DFT results

| Crystal | Space group | experiment | Method | Calculated widest DOS gap near the Fermi level EF [eV] | Calculated energy gap between occupied and unoccupied states [eV] |
|---|---|---|---|---|---|
| fergusonite LaNbO4 | C2/c | band gap 4.35 eV (monoclinic fergusonite, powder, UV-vis diffuse reflectance) | AM05 | 3.877 | 3.877 |